DFT results

According to SevenNet-0 (machine-learned potential), Cu6Pt3NiCo2 in C2/m has a speed of sound (shear waves, polycrystal) of 1.937 km s⁻¹ and a θ_D from elastic constants of 277.2 K. According to DFT-PBEsol, HgPdSc4 in P4/mmm has a lowest zone-center optical phonon frequency (negative if imaginary) of 62.01 cm⁻¹. At the DFT-PBEsol level, La2Y2O4TeSe in Amm2 (+1% biaxial strain in the (001) plane) shows a static dielectric constant κ of 30.1. According to LDA (VWN), PtMn in P4/mmm (+1.6% uniaxial strain along [001]) has a calculated bandgap of 0.00 eV. In experiments on unstrained PtMn (P4/mmm), the band gap is 0 eV (metallic, no gap). According to DFT-PBEsol, hexagonal GaInO3 ((11-20) in-plane biaxial strain of +1.6%) has an energy relative to the unstrained structure of 4.664 meV/atom and a mean in-plane stress (negative in compression) of 4.272 GPa. According to hybrid DFT (HSE06), CuLaO in P4/nmm has a density of states within about 0.2 eV of the Fermi energy of 0.181 states/eV per atom. According to hybrid DFT (HSE06), CaGe in Cmcm ((001) in-plane biaxial strain of +3%) has a calculated bandgap of 0.00 eV. At the DFT (r2SCAN) level, GaMgNi in Amm2 (remark: without LO-TO splitting) shows an ω_max(Γ) of 357 cm⁻¹. According to PBEsol+D3, Ga2In2AsP2Sb in P2 (under an applied pressure of 0.5 GPa) (remark: doubtful: the gap is so narrow that the bands may be crossed or inverted) has a calculated bandgap of 0.08 eV. At the PET-MAD-S 1.6+D3(BJ) (machine-learned potential) level, GaOsNbMg in F-43m shows an enthalpy of formation of -0.25 eV atom⁻¹. According to PET-OMAD-S (machine-learned potential), MgPd2Pt in P4/mmm has an enthalpy of formation of -0.51 eV atom⁻¹. At the hybrid DFT (HSE06) level, Tl2MnCl5Br in I4mm (on the lattice of Cs2MnCl5Br) shows a mean NN distance of 2.546 Å and an average Tl-site bond length (12 nearest neighbors) of 3.764 Å. At the DFT (r2SCAN) level, β′-MoO3 in P21/c (remark: without LO-TO splitting) shows an ω_max(Γ) of 1029 cm⁻¹. Experimentally, MoO3 (Pnma) has a highest zone-centre phonon of 996 cm⁻¹ (298 K, b_u Mo-O1 stretch, infrared spectroscopy). At the r2SCANh level, 6H-ZnS in P63mc (at 1.5 GPa) shows a calculated min. direct gap of 3.515 eV. When ZnS (6H, P63mc) at ambient pressure is measured, the band gap is 3.84 eV. At the hybrid DFT (HSE06) level, IrScLiP in F-43m shows a calculated bandgap of 0.70 eV. At the BLYP level, TaVCB in P-6m2 shows an enthalpy of formation of -0.36 eV atom⁻¹.